Computed values

Crystal; Space group; Case; Method; Result; experiment
rhombohedral W₂TaN₃; #155; -; r²SCAN; "ρ_calc 15.76 g/cc; nearest-neighbor distance averaged over all atoms 2.199 Å; length of lattice vector a 4.999 Å; unit-cell parameter c 8.626 Å; mean distance d_avg of the 6 nearest atoms from the W site 2.201 Å"; -
trigonal Pt₃Pd₂Co₃; #156; -; GGA-PBEsol; "ρ_calc 15.00 g/cc; nearest-neighbor distance averaged over all atoms 2.601 Å; length of lattice vector a 2.693 Å; unit-cell parameter c 17.19 Å; mean distance d_avg of the 12 nearest atoms from the Pt site 2.682 Å"; -
CaPtSb2; P4/nmm; -; GGA-PBEsol; "ρ_calc 8.430 g/cc; nearest-neighbor distance averaged over all atoms 2.936 Å; length of lattice vector a 4.449 Å; unit-cell parameter c 9.526 Å; mean distance d_avg of the 4 nearest atoms from the Pt site 2.689 Å"; -
triclinic C₅H₉NSe₃S; #1; -; HSE06+D3; "ρ_calc 2.267 g/cc; nearest-neighbor distance averaged over all atoms 1.270 Å; length of lattice vector a 5.452 Å; b lattice parameter 6.408 Å; unit-cell parameter c 7.750 Å; avg. 1NN shell distance (Se site) 1.726 Å"; -
tetragonal FeOsCaP₂; #119; -; GGA-PBEsol; "ρ_calc 7.711 g/cc; nearest-neighbor distance averaged over all atoms 2.434 Å; length of lattice vector a 3.938 Å; unit-cell parameter c 9.669 Å; mean distance d_avg of the 4 nearest atoms from the Os site 2.277 Å"; -
tetragonal MgCoGe; #129; -; GGA-PBEsol; "ρ_calc 5.734 g/cc; nearest-neighbor distance averaged over all atoms 2.488 Å; length of lattice vector a 3.842 Å; unit-cell parameter c 6.117 Å; mean distance d_avg of the 10 nearest atoms from the Mg site 2.824 Å"; a = 3.896, c = 6.193 Å (X-ray diffraction)
monoclinic Cu₄Ag₃Ni; #10; -; GGA-PBEsol; "ρ_calc 9.972 g/cc; nearest-neighbor distance averaged over all atoms 2.595 Å; length of lattice vector a 4.542 Å; b lattice parameter 2.700 Å; unit-cell parameter c 8.843 Å; β (conventional cell) 102.2 °"; -
hexagonal Al₆MnGe₂; #189; -; GGA-PBEsol; "ρ_calc 4.244 g/cc; nearest-neighbor distance averaged over all atoms 2.510 Å; length of lattice vector a 6.878 Å; unit-cell parameter c 3.458 Å; mean distance d_avg of the 9 nearest atoms from the Ge site 2.730 Å"; -
orthorhombic CF₄; #43; -; r2SCAN+D3(BJ); "ρ_calc 2.330 g/cc; nearest-neighbor distance averaged over all atoms 1.333 Å; length of lattice vector a 8.433 Å; b lattice parameter 14.36 Å; unit-cell parameter c 4.145 Å; avg. 1NN shell distance (F site) 1.333 Å"; -
orthorhombic CoPdRhZr; #47; -; r²SCAN; "ρ_calc 9.898 g/cc; nearest-neighbor distance averaged over all atoms 2.752 Å; length of lattice vector a 3.799 Å; b lattice parameter 3.982 Å; unit-cell parameter c 3.987 Å; mean distance d_avg of the 12 nearest atoms from the Co site 2.774 Å"; -
hexagonal Ni₃NbGe₂; #194; -; r²SCAN; "ρ_calc 8.931 g/cc; nearest-neighbor distance averaged over all atoms 2.434 Å; length of lattice vector a 4.013 Å; unit-cell parameter c 11.05 Å; mean distance d_avg of the 14 nearest atoms from the Nb site 2.759 Å"; -
tetragonal SnCoMn; #107; -; GGA-PBEsol; "ρ_calc 8.926 g/cc; nearest-neighbor distance averaged over all atoms 2.604 Å; length of lattice vector a 3.179 Å; unit-cell parameter c 8.565 Å; mean distance d_avg of the 14 nearest atoms from the Sn site 2.856 Å"; SnCoMn (Ni2In type, P63/mmc): density = 9.17 g/cm³ (295 K, X-ray density, X-ray powder diffraction)
cubic Zn₄AuY; #216; -; r²SCAN; "ρ_calc 8.926 g/cc; nearest-neighbor distance averaged over all atoms 2.771 Å; length of lattice vector a 7.413 Å; mean distance d_avg of the 16 nearest atoms from the Au site 3.107 Å"; -
cubic PtTbP; #216; -; GGA-PBEsol; "ρ_calc 10.57 g/cc; nearest-neighbor distance averaged over all atoms 2.698 Å; length of lattice vector a 6.230 Å; mean distance d_avg of the 4 nearest atoms from the P site 2.698 Å"; -
MgZrCuRh; P-42m; -; r²SCAN; "ρ_calc 7.149 g/cc; nearest-neighbor distance averaged over all atoms 2.715 Å; length of lattice vector a 6.396 Å; unit-cell parameter c 6.404 Å; mean distance d_avg of the 8 nearest atoms from the Cu site 2.772 Å"; -
orthorhombic Th₄N₂As₂SO; #21; -; r²SCAN; "ρ_calc 8.972 g/cc; nearest-neighbor distance averaged over all atoms 2.572 Å; length of lattice vector a 5.758 Å; b lattice parameter 12.86 Å; unit-cell parameter c 5.769 Å; mean distance d_avg of the 20 nearest atoms from the As site 3.713 Å"; -
tetragonal CsLi₂ICl₂; #121; -; HSE; "ρ_calc 3.192 g/cc; nearest-neighbor distance averaged over all atoms 2.697 Å; length of lattice vector a 6.158 Å; unit-cell parameter c 18.91 Å; mean distance d_avg of the 8 nearest atoms from the Cs site 3.800 Å"; -
Ru5Pd2Si2Ge2; P3m1; -; GGA-PBEsol; "ρ_calc 9.744 g/cc; nearest-neighbor distance averaged over all atoms 2.492 Å; length of lattice vector a 4.118 Å; unit-cell parameter c 10.67 Å; avg. 1NN shell distance (Pd site) 2.756 Å"; -
cubic Co₃As; #223; -; GGA-PBEsol; "ρ_calc 9.281 g/cc; nearest-neighbor distance averaged over all atoms 2.307 Å; length of lattice vector a 4.483 Å; mean distance d_avg of the 14 nearest atoms from the Co site 2.605 Å"; -
hexagonal Co₃Mo; #187; -; GGA-PBEsol; "ρ_calc 9.644 g/cc; nearest-neighbor distance averaged over all atoms 2.472 Å; length of lattice vector a 2.581 Å; unit-cell parameter c 8.142 Å; mean distance d_avg of the 12 nearest atoms from the Mo site 2.596 Å"; -
cubic AlNi₄Nb; #216; -; r²SCAN; "ρ_calc 8.059 g/cc; nearest-neighbor distance averaged over all atoms 2.480 Å; length of lattice vector a 6.637 Å; mean distance d_avg of the 6 nearest atoms from the Ni site 2.346 Å"; -
tetragonal LaNaTl₂F₆; #87; -; GGA-PBEsol; "ρ_calc 6.272 g/cc; nearest-neighbor distance averaged over all atoms 2.400 Å; length of lattice vector a 6.280 Å; unit-cell parameter c 9.193 Å; mean distance d_avg of the 8 nearest atoms from the Tl site 2.970 Å"; -
orthorhombic VTiHf₂O₈; #59; -; r²SCAN; "ρ_calc 7.168 g/cc; nearest-neighbor distance averaged over all atoms 1.961 Å; length of lattice vector a 6.634 Å; b lattice parameter 6.642 Å; unit-cell parameter c 6.138 Å"; -
rhombohedral PbBi₂FeO₆; #146; R3 order with 42% unlike pairs; r²SCAN; "ρ_calc 9.091 g/cc; nearest-neighbor distance averaged over all atoms 2.110 Å"; -
B2 CuSc; #221; -; r²SCAN; "ρ_calc 5.292 g/cc; nearest-neighbor distance averaged over all atoms 2.807 Å; length of lattice vector a 3.241 Å; mean distance d_avg of the 8 nearest atoms from the Cu site 2.807 Å"; a = 3.257 Å (experimental lattice constant quoted from earlier work)
rhombohedral SnHgF₆; #148; -; GGA-PBEsol; "ρ_calc 5.808 g/cc; nearest-neighbor distance averaged over all atoms 2.022 Å; length of lattice vector a 5.334 Å; unit-cell parameter c 15.09 Å; mean distance d_avg of the 6 nearest atoms from the Sn site 1.982 Å"; -
monoclinic AgCuRb₄P₂; #12; C2/m order with 33% unlike pairs; HSE; "ρ_calc 3.857 g/cc; nearest-neighbor distance averaged over all atoms 2.919 Å; length of lattice vector a 14.48 Å; b lattice parameter 10.40 Å; unit-cell parameter c 9.922 Å; β (conventional cell) 96.27 °"; -
rhombohedral In₃MgCa₃Sr; #160; R3m order with 25% unlike pairs; r²SCAN; "ρ_calc 3.985 g/cc; nearest-neighbor distance averaged over all atoms 3.326 Å; length of lattice vector a 5.534 Å; unit-cell parameter c 54.36 Å"; -
tetragonal Hg₃Mg₂S₄Se; #119; -; GGA-PBEsol; "ρ_calc 5.697 g/cc; nearest-neighbor distance averaged over all atoms 2.513 Å; length of lattice vector a 4.155 Å; unit-cell parameter c 28.96 Å; mean distance d_avg of the 4 nearest atoms from the Hg site 2.550 Å"; -
cubic SiH₄; #217; -; HSE06+D3; "ρ_calc 0.754 g/cc; nearest-neighbor distance averaged over all atoms 1.481 Å; mean distance d_avg of the 4 nearest atoms from the Si site 1.481 Å"; -
triclinic MoV₂O₈; #1; P1 order; r²SCAN; "ρ_calc 3.868 g/cc; nearest-neighbor distance averaged over all atoms 1.714 Å; length of lattice vector a 5.345 Å; b lattice parameter 5.384 Å; unit-cell parameter c 9.923 Å"; -
tetragonal Al₂Cr₅Ti; #115; -; r²SCAN; "ρ_calc 6.021 g/cc; length of lattice vector a 4.644 Å; unit-cell parameter c 4.626 Å; mean distance d_avg of the 12 nearest atoms from the Al site 2.593 Å"; -